Formula & Symmetry & Case & Method & Result & experimental value \\
\hline
ordered SnS0.75Se0.25Te & P3m1 & - & PBE+D3(BJ) & lattice parameter along the a axis 3.899 Å; lattice constant c 24.25 Å; mass density 6.036 g/cc; mean nearest-neighbor separation 2.770 Å; minimum first-shell distance around Te 2.929 Å; longest Te–neighbour distance in the first coordination sphere 2.939 Å & - \\
NbSe2 & P63/mmc & external pressure of 1 GPa & PBE+D3(BJ) & lattice parameter along the a axis 3.410 Å; lattice constant c 12.04 Å; mass density 6.871 g/cc; mean nearest-neighbor separation 2.588 Å; minimum first-shell distance around Se 2.588 Å; longest Se–neighbour distance in the first coordination sphere 2.588 Å & NbSe2 (2H, P63/mmc) at ambient pressure: density = 6.3 g/cm³; NbSe2 (P63/mmc) at ambient pressure: a = 3.445 Å (powder X-ray diffraction) \\
Co2PAs2Cl & P21 & - & GGA-PBEsol & lattice parameter along the a axis 5.550 Å; b 5.554 Å; lattice constant c 5.592 Å; mass density 6.438 g/cc; mean nearest-neighbor separation 2.267 Å; β angle of the conventional unit cell 90.13 deg & - \\
ordered W0.5Mo0.5S0.75Te1.25 & Pm & +1.5% [100] uniaxial strain & r²SCAN+D3(BJ) & lattice parameter along the a axis 5.922 Å; b 3.379 Å; lattice constant c 13.93 Å; mass density 7.710 g/cc; mean nearest-neighbor separation 2.541 Å; minimum first-shell distance around W 2.399 Å & - \\
InGaSb2 & P3m1 & - & GGA-PBE & lattice parameter along the a axis 4.533 Å; lattice constant c 7.476 Å; mass density 5.343 g/cc; mean nearest-neighbor separation 2.745 Å; minimum first-shell distance around Sb 2.704 Å; longest Sb–neighbour distance in the first coordination sphere 2.872 Å & - \\
HfWO5 & Pm & external pressure of 5 GPa & r²SCAN & lattice parameter along the a axis 6.356 Å; b 3.746 Å; lattice constant c 7.312 Å; mass density 8.441 g/cc; mean nearest-neighbor separation 1.886 Å; average Hf-site bond length (6 nearest neighbors) 2.056 Å & - \\
AlB5N6 & P-62m & - & PBE+D3(BJ) & lattice parameter along the a axis 4.527 Å; lattice constant c 6.423 Å; mass density 2.404 g/cc; mean nearest-neighbor separation 1.487 Å & - \\
FePtNi2 & P-6m2 & - & GGA-PBE & lattice parameter along the a axis 2.636 Å; lattice constant c 8.385 Å; mass density 12.12 g/cc; mean nearest-neighbor separation 2.522 Å; minimum first-shell distance around Fe 2.484 Å; longest Fe–neighbour distance in the first coordination sphere 2.636 Å & - \\
Ru3RhCo2Al6 & Cm & biaxial ε_∥ = -2.4%, (001) plane & GGA-PBEsol & lattice parameter along the a axis 8.109 Å; b 5.705 Å; lattice constant c 6.643 Å; mass density 7.797 g/cc; mean nearest-neighbor separation 2.461 Å; minimum first-shell distance around Co 2.464 Å & - \\
ThReB4 & Cmmm & biaxial ε_∥ = -1%, (001) plane & r²SCAN & lattice parameter along the a axis 7.404 Å; b 9.477 Å; lattice constant c 3.760 Å; mass density 11.62 g/cc; mean nearest-neighbor separation 2.019 Å; minimum first-shell distance around Re 2.342 Å & - \\
Ga3PAs2 & Imm2 & - & GGA-PBEsol & lattice parameter along the a axis 3.948 Å; b 11.84 Å; lattice constant c 5.584 Å; mass density 4.961 g/cc; mean nearest-neighbor separation 2.387 Å & - \\
Rb4TiPtF12 & P-3m1 & - & GGA-PBEsol & lattice parameter along the a axis 5.911 Å; lattice constant c 9.569 Å; mass density 4.661 g/cc; mean nearest-neighbor separation 2.145 Å & - \\
SnPtTe4 & P2/m & +2% [010] uniaxial strain & PBE+D3(BJ) & lattice parameter along the a axis 5.318 Å; b 4.222 Å; lattice constant c 7.245 Å; mass density 8.414 g/cc; mean nearest-neighbor separation 2.778 Å; minimum first-shell distance around Sn 2.964 Å & - \\
GeSiC2 & P3m1 & - & GGA-PBEsol & lattice parameter along the a axis 3.150 Å; lattice constant c 10.33 Å; mass density 4.668 g/cc; mean nearest-neighbor separation 1.913 Å; minimum first-shell distance around Ge 1.943 Å; longest Ge–neighbour distance in the first coordination sphere 1.993 Å & - \\
TaSi3C2Ge2 & P3m1 & external pressure of 12 GPa & GGA-PBE & lattice parameter along the a axis 2.945 Å; lattice constant c 14.74 Å; mass density 6.516 g/cc; mean nearest-neighbor separation 2.098 Å; average Ta-site bond length (first coordination sphere) 2.084 Å & - \\
MnCoNi6 & P4/mmm & -2% [110] uniaxial strain & GGA-PBEsol & lattice parameter along the a axis 3.450 Å; lattice constant c 7.083 Å; mass density 9.183 g/cc; mean nearest-neighbor separation 2.415 Å; minimum first-shell distance around Mn 2.415 Å; longest Mn–neighbour distance in the first coordination sphere 2.499 Å & - \\
double perovskite LiSr2ReO6 & Fm-3m & +3% [111] uniaxial strain & r²SCAN & lattice parameter along the a axis 7.896 Å; mass density 6.270 g/cc; mean nearest-neighbor separation 2.071 Å; minimum first-shell distance around Li 2.076 Å; longest Li–neighbour distance in the first coordination sphere 2.076 Å; avg. transverse strain ε_T -0.588 % & - \\
Sn2PtS5Se & Cm & biaxial ε_∥ = +2%, (100) plane & PBE+D3(BJ) & lattice parameter along the a axis 18.79 Å; b 3.751 Å; lattice constant c 5.657 Å; mass density 5.595 g/cc; mean nearest-neighbor separation 2.475 Å; minimum first-shell distance around S 2.388 Å & - \\
brizziite (NaSbO3) & - & - & GGA-PBEsol & lattice parameter along the a axis 5.335 Å; lattice constant c 16.02 Å; mass density 4.863 g/cc; mean nearest-neighbor separation 2.063 Å; minimum first-shell distance around Sb 1.999 Å; longest Sb–neighbour distance in the first coordination sphere 2.028 Å & a = 5.33, c = 15.98 Å (E2_2 (ilmenite type)), density = 4.82 g/cm³ (brizziite, specific gravity) \\
Sc3V3Tl2C2 & P-4m2 & biaxial ε_∥ = +0.5%, (110) plane & GGA-PBE & lattice parameter along the a axis 4.349 Å; lattice constant c 8.615 Å; mass density 7.343 g/cc; mean nearest-neighbor separation 2.313 Å; minimum first-shell distance around Sc 2.174 Å; longest Sc–neighbour distance in the first coordination sphere 2.262 Å & - \\
NaV2O4 & Pmmn & - & PBE+U & lattice parameter along the a axis 6.077 Å; b 11.54 Å; lattice constant c 5.084 Å & - \\
Al7P3As4 & C2 & - & GGA-PBE & lattice parameter along the a axis 12.59 Å; b 5.634 Å; lattice constant c 8.907 Å; mass density 3.088 g/cc; mean nearest-neighbor separation 2.414 Å; β angle of the conventional unit cell 98.16 deg & - \\
ordered MoS1.5Se0.5 & P-3m1 & biaxial ε_∥ = +2%, (0001) plane & PBE+D3(BJ) & lattice parameter along the a axis 3.243 Å; lattice constant c 24.32 Å; mass density 5.505 g/cc; mean nearest-neighbor separation 2.436 Å; minimum first-shell distance around Mo 2.412 Å; longest Mo–neighbour distance in the first coordination sphere 2.529 Å & - \\
ordered PbS0.2Te0.8 & I4/mmm & biaxial ε_∥ = +0.75%, (001) plane & GGA-PBE & lattice parameter along the a axis 4.617 Å; lattice constant c 32.23 Å; mass density 7.628 g/cc; mean nearest-neighbor separation 3.153 Å; minimum first-shell distance around Pb 2.978 Å; longest Pb–neighbour distance in the first coordination sphere 3.385 Å & - \\